Computed values

CaO4W (space group C2/c); GW (G0W0 from r²SCAN); computed width of the largest electronic gap close to EF: 6.337 eV; computed HOMO-LUMO gap: 6.337 eV
chalcopyrite CuGaTe2; HSE06+SOC; computed width of the largest electronic gap close to EF: 1.109 eV; computed HOMO-LUMO gap: 1.109 eV; vs observed: band gap 1.2 eV (chalcopyrite, 300 K)
zinc-blende GaP (space group F-43m), Br substituting for P, 1 in 16; DFT-LDA; computed width of the largest electronic gap close to EF: 1.040 eV; computed HOMO-LUMO gap: 0.000 eV; vs observed: undoped GaP (F-43m): band gap 2.26 eV (approximate)
ScNiF5 (space group C2/c), neutral F vacancy (3-fold site), 28-atom cell; HSE (remark: not the ground state); computed width of the largest electronic gap close to EF: 3.006 eV; computed HOMO-LUMO gap: 3.006 eV; total magnetic moment per cell: 7 Bohr magnetons; largest local magnetic moment (spin contribution): 1.804 Bohr magnetons
HgTe (space group P3221), Ca substituting for Hg, 16.7% Ca; HSE; computed width of the largest electronic gap close to EF: 1.514 eV; computed HOMO-LUMO gap: 1.514 eV; vs observed: undoped HgTe (phase not stated): band gap 0.0 eV (zero-gap material)
ordered Ga0.875Al0.125As0.875Sb0.125 (space group R3m); HSE; computed width of the largest electronic gap close to EF: 0.525 eV; computed HOMO-LUMO gap: 0.525 eV
ordered In1.5Al0.5O3 (space group P-6m2), neutral oxygen vacancy (next to 3 Al), cell size N_atoms = 30; GGA-PBEsol; computed width of the largest electronic gap close to EF: 1.010 eV; computed HOMO-LUMO gap: 0.000 eV
Ta7NbN8 (space group C2); revPBE0+SOC (remark: doubtful); computed width of the largest electronic gap close to EF: 0.451 eV; computed HOMO-LUMO gap: 0.451 eV
ZnInF5 (space group C2/c), Se substituting for F (site 1 of 3), 1 in 20; r²SCAN; computed width of the largest electronic gap close to EF: 1.363 eV; computed HOMO-LUMO gap: 1.363 eV
BaClH5O3 (space group P4/nmm), yttrium atom occupying a barium lattice site, 1 out of 4; HSE06+D3(BJ); computed width of the largest electronic gap close to EF: 6.205 eV; computed HOMO-LUMO gap: 0.212 eV; total magnetic moment per cell: 1 Bohr magnetons; largest local magnetic moment (spin contribution): 0.640 Bohr magnetons
ordered Mg0.5Zn0.5GaAlO4 (space group Imm2), neutral oxygen vacancy (next to 1 Al, 2 Ga and 1 Mg), cell size N_atoms = 28; PBE0; computed width of the largest electronic gap close to EF: 3.816 eV; computed HOMO-LUMO gap: 3.816 eV
BiCsLiTl (space group R3m), tin atom occupying a bismuth lattice site, 1 out of 8; r²SCAN; computed width of the largest electronic gap close to EF: 0.476 eV; computed HOMO-LUMO gap: 0.000 eV
Mg2O3Zn (space group Ama2); rev-vdW-DF2; computed width of the largest electronic gap close to EF: 1.981 eV; computed HOMO-LUMO gap: 1.981 eV
orthorhombic GeMgN2; BEEF-vdW; computed width of the largest electronic gap close to EF: 2.999 eV; computed HOMO-LUMO gap: 2.999 eV; vs observed: GeMgN2 (Pna21): band gap 4.28 eV (film, optical transmittance)
CrN2 (space group P-6m2), neutral interstitial nitrogen, cell size N_atoms = 36; RS-DDH (remark: doubtful); computed width of the largest electronic gap close to EF: 0.383 eV; computed HOMO-LUMO gap: 0.383 eV
O3SnTi, nanosheet; HSE; computed width of the largest electronic gap close to EF: 3.338 eV; computed HOMO-LUMO gap: 3.338 eV
tetragonal BaO3Ti, sulfur atom occupying an oxygen lattice site (next to 1 Ti), dopant: S, 8.33%; TASK; computed width of the largest electronic gap close to EF: 2.460 eV; computed HOMO-LUMO gap: 2.460 eV; vs observed: BaO3Ti (P4mm): band gap 3.3 eV (n-type)
LaVO4 (space group P21/c), Sn substituting for V, 1 in 4; HSE; computed width of the largest electronic gap close to EF: 2.487 eV; computed HOMO-LUMO gap: 2.487 eV; total magnetic moment per cell: 1 Bohr magnetons; largest local magnetic moment (spin contribution): 0.797 Bohr magnetons; vs observed: undoped LaVO4 (monoclinic monazite, P21/c): band gap 3.5 eV (powder)
PtS2SnTe2 (space group Pm), selenium atom occupying a tellurium lattice site (next to 1 Pt and 2 Sn), dopant: Se, 25%; HSE06+D3; computed width of the largest electronic gap close to EF: 0.915 eV; computed HOMO-LUMO gap: 0.915 eV
wakefieldite (O4VY), tantalum atom occupying a vanadium lattice site, 1 out of 6; HSEsol; computed width of the largest electronic gap close to EF: 4.507 eV; computed HOMO-LUMO gap: 4.507 eV; vs observed: undoped O4VY (I41/amd): optical gap 4.0 eV (absorption edge, approximate)
double perovskite Ca2FeO6Sb, manganese atom occupying an iron lattice site, 1 out of 4; r²SCAN (remark: not the ground state; doubtful); computed width of the largest electronic gap close to EF: 0.719 eV
zinc-blende SZn (space group F-43m); CAM-B3LYP; computed width of the largest electronic gap close to EF: 6.386 eV; computed HOMO-LUMO gap: 6.386 eV; vs observed: band gap 3.66 eV (zincblende, 300 K, direct)
GaBAs2 (space group P3m1), Cd substituting for Ga, 1 in 9; HSE (remark: doubtful: the k-points may have missed a band edge, or a crossing of bands); computed width of the largest electronic gap close to EF: 0.617 eV
AlNbO4 (space group F-43m); DSH; computed width of the largest electronic gap close to EF: 9.514 eV; computed HOMO-LUMO gap: 9.514 eV
Ca3MgO4 (space group Pmmm); DFT-LDA; computed width of the largest electronic gap close to EF: 3.750 eV; computed HOMO-LUMO gap: 3.750 eV
As2CaGa2O7 (space group R32), neutral interstitial oxygen, cell size N_atoms = 36; DD-r²SCANH; computed width of the largest electronic gap close to EF: 6.662 eV; computed HOMO-LUMO gap: 6.662 eV
rhombohedral Bi2Se3 (space group R-3m), scandium atom occupying a bismuth lattice site, dopant: Sc, 7.14%; HSE; computed width of the largest electronic gap close to EF: 1.193 eV; computed HOMO-LUMO gap: 1.193 eV; vs observed: undoped Bi2Se3 (R-3m): band gap 0.3 eV (298 K)
RbAg2FeV2O8 (space group P-3), neutral Rb-on-Ag antisite, 42-atom cell; DD-RSH-CAM (remark: not the ground state); computed width of the largest electronic gap close to EF: 4.853 eV; computed HOMO-LUMO gap: 4.853 eV; total magnetic moment per cell: 15 Bohr magnetons; largest local magnetic moment (spin contribution): 4.383 Bohr magnetons
KLi2LuSb2 (space group P-3m1), titanium atom occupying a lutetium lattice site, 1 out of 4; GGA-PBEsol (remark: doubtful); computed width of the largest electronic gap close to EF: 0.205 eV
In2Al4PSb5 (space group P1); HISS; computed width of the largest electronic gap close to EF: 1.349 eV; computed HOMO-LUMO gap: 1.349 eV
SrTe2 (space group Pnma), selenium atom occupying a tellurium lattice site (8-fold site), dopant: Se, 6.25%; GW (G0W0 from r²SCAN); computed width of the largest electronic gap close to EF: 1.056 eV; computed HOMO-LUMO gap: 1.056 eV
Al4BaO7 (space group Pmn2_1), gallium atom occupying an aluminum lattice site (site 2 of 2), dopant: Ga, 12.5%; r²SCAN; computed width of the largest electronic gap close to EF: 4.731 eV; computed HOMO-LUMO gap: 4.731 eV